compound	space group	theory	electronic dielectric constant	phonon contribution to the static permittivity	index of refraction (n)	n_max − n_min	normal-incidence reflectivity from ε∞	electronic polarizability [Å³ per formula unit]	observed
3R-MoTe₂	-	r²SCAN and r²SCAN+rVV10	15.5	1.10	3.94	1.419	0.354	15.3	MoTe2 (2H, P63/mmc): electronic permittivity = 8.4 (along c, 77 K, derived from reflectance at 1.6 um, liquid-nitrogen temperature), refractive index = 3.3 (at 1550 nm, along c, spectroscopic ellipsometry); MoTe2 (P63/mmc): size of the birefringence = 1.54 (roughly, negative, for light of 1,550 nm, by spectroscopic ellipsometry, on exfoliated multilayer flakes)
Cr2MoO6	P42/mnm	r²SCAN+U and HSE06	6.50	15.0	2.55	0.156	0.191	14.4	-